{"formula": "In2GaAlO6", "sg": "Cm, no. 8", "case": "(001)-plane biaxial strain: +1%", "xc": "DFT-PBE", "remark": "doubtful", "mh* (harmonic average over directions) [m_0]": 5.234}
{"formula": "zincblende gallium(III) antimonide", "case": "-0.8% [001] uniaxial strain", "xc": "DFT-PBE", "volume [Å^3/atom]": 30.2}
{"formula": "MnPdCo2", "sg": "P4mm, no. 99", "xc": "optB88-vdW", "calculated energy band gap [eV]": 0.00}
{"formula": "Nb2S3Se", "sg": "P3m1, no. 156", "xc": "DFT (LDA)", "remark": "doubtful", "electronic DOS in a window of about ±0.4 eV centered on the Fermi energy [states/eV per atom]": 0.691}
{"formula": "Ti3MoAl8", "sg": "Amm2", "xc": "MACE-MPA-0 (machine-learned potential)", "E_form [eV per atom]": -0.37}
{"formula": "SnPtSe4", "sg": "P2/m, no. 10", "case": "(100)-plane biaxial strain: -0.5%", "xc": "rev-vdW-DF2", "electronic DOS in a window of about ±0.2 eV centered on the Fermi energy [states/eV per atom]": 0.085, "strain energy per atom [meV atom⁻¹]": 0.423, "mean in-plane stress σ∥ (positive = tensile) [GPa]": -0.599}
{"formula": "Fe3Ni3B2", "sg": "P2_1, no. 4", "xc": "DFT-PBE", "volume [Å^3/atom]": 9.6}
{"formula": "HfW2TiO8", "sg": "Pm, no. 6", "xc": "PET-OMat-S (machine-learned potential)", "remark": "doubtful: it relaxed to a cell whose proportions differ from the given one's by over 8%", "lowest q = 0 optical phonon frequency ν_opt (minus sign if imaginary) [1/cm]": -246.3}
{"formula": "Cd2SeTe", "sg": "R3m, no. 160", "xc": "Stillinger-Weber (force field)", "lowest q = 0 optical phonon frequency ν_opt (minus sign if imaginary) [1/cm]": 62.63}
{"formula": "SnGaGe2", "sg": "Pmm2, no. 25", "case": "in the unit cell of SnSiGe2", "xc": "DFT-PBEsol", "average Fermi velocity [10⁵ m/s]": 8.967}
{"formula": "t-tellurium", "case": "+2.4% (0001) biaxial strain, out-of-plane dimension fixed", "xc": "PBE+D3(BJ)", "lowest q = 0 optical phonon frequency ν_opt (minus sign if imaginary) [1/cm]": 81.28}
{"formula": "K2NaFeF6 double perovskite", "case": "in the unit cell of Rb2NaFeF6", "xc": "DFT-r2SCAN", "magnetization M [μB per atom]": 0.50}
{"formula": "cobalt metal", "sg": "Fd-3m, no. 227", "xc": "DFT (LDA)", "remark": "doubtful", "density [g/cm3]": 9.333, "experimental value": "Co (α, hcp, P63/mmc): density = 8.9 g/cm³ (293 K)"}
{"formula": "FeCo2Ni", "sg": "Pmm2, no. 25", "xc": "DFT-PBEsol", "remark": "doubtful: it includes the strain energy of another functional's geometry", "E_form [eV per atom]": 0.01}
{"formula": "Mg2Cu5", "sg": "I4/mmm, no. 139", "case": "+3% (001) biaxial strain, out-of-plane dimension fixed", "xc": "DFT-PBE", "electronic DOS in a window of about ±0.2 eV centered on the Fermi energy [states/eV per atom]": 0.342, "mean in-plane stress σ∥ (positive = tensile) [GPa]": 4.804}
{"formula": "α-cristobalite germanium oxide", "xc": "CHGNet 0.3.0 (machine-learned potential)", "G_VRH [GPa]": 20.50, "Young's modulus (Voigt–Reuss–Hill average) [GPa]": 45.57, "C11 [GPa]": 49.28, "C12 [GPa]": 5.34, "C13 [GPa]": 9.75, "C33 [GPa]": 30.35, "experimental value": "GeO2 (amorphous, vitreous): shear modulus = 18.1 GPa (298 K), Young's modulus = 43.3 GPa (298 K)"}
{"formula": "MgZn3O4", "sg": "Pm, no. 6", "case": "pressure: 6 GPa", "xc": "DFT-PBE", "calculated energy band gap [eV]": 1.34, "experimental value": "MgZn3O4 (alloy, P63mc): band gap = 3.83 eV (film, optical absorption)"}
{"formula": "Na2Mn2PAs", "sg": "P4mm", "xc": "MS2", "largest atomic spin magnetic moment [μ_B]": 3.742}
{"formula": "Mg8S7Se", "sg": "P3m1, no. 156", "case": "-0.5% [0001] uniaxial strain", "xc": "DFT-PBEsol", "calculated energy band gap [eV]": 2.69}
{"formula": "In2PSb", "sg": "P3m1, no. 156", "xc": "PET-OMAD-S (machine-learned potential)", "bulk elastic modulus [GPa]": 50}
{"formula": "Ca4NSbBr2", "sg": "I-4m2, no. 119", "case": "pressure: 3 GPa", "xc": "DFT-PBEsol", "remark": "doubtful", "mh* (harmonic average over directions) [m_0]": 0.822}
{"formula": "ZrVSe4", "sg": "Pc, no. 7", "case": "(001)-plane biaxial strain: -1.2%", "xc": "SevenNet-0 (machine-learned potential)", "volume [Å^3/atom]": 21.6}
{"formula": "auricupride (AuCu3)", "case": "+3% strain along [001], no Poisson relaxation", "xc": "EAM (force field)", "lowest q = 0 optical phonon frequency ν_opt (minus sign if imaginary) [1/cm]": 112.0}
{"formula": "CaBi2O4", "sg": "Fd-3m, no. 227", "xc": "DFT-PBEsol", "calculated energy band gap [eV]": 1.66}
{"formula": "TlInSe3", "sg": "R3m, no. 160", "xc": "DFT (LDA)", "C11 [GPa]": 100.3, "C12 [GPa]": 42.34, "C13 [GPa]": 36.05, "C33 [GPa]": 65.27, "C44 [GPa]": 0.11}
{"formula": "MnPtTe2", "sg": "Pmma, no. 51", "xc": "DFT-r2SCAN", "remark": "doubtful: it relaxed to a cell whose proportions differ from the given one's by over 8%", "calculated energy band gap [eV]": 0.00}
{"formula": "Rb2MnSe2", "sg": "Ibam, no. 72", "case": "(100)-plane biaxial strain: +1.2%", "xc": "DFT-PBE", "calculated energy band gap [eV]": 1.18}
{"formula": "NaCl-type strontia", "case": "pressure: 20 GPa", "xc": "B3LYP", "calculated energy band gap [eV]": 5.15, "experimental value": "SrO (Fm-3m) at ambient pressure: band gap = 5.7 eV"}
{"formula": "Na6CSe", "sg": "Pmmm", "xc": "WC", "remark": "without LO-TO splitting", "highest optical phonon frequency at Γ [1/cm]": 315}
{"formula": "PtSSe", "sg": "P6_3mc, no. 186", "xc": "PBE+D3(BJ)", "E − E(P3m1 order, 25% unlike pairs) [meV atom⁻¹]": -2.833}
{"formula": "MoSeTe", "sg": "R3m", "xc": "PBE+D3(BJ)", "remark": "without LO-TO splitting", "highest optical phonon frequency at Γ [1/cm]": 319}
{"formula": "Sc2In3GaN6", "sg": "Cm, no. 8", "xc": "PET-OMat-S (machine-learned potential)", "E_form [eV per atom]": -0.48}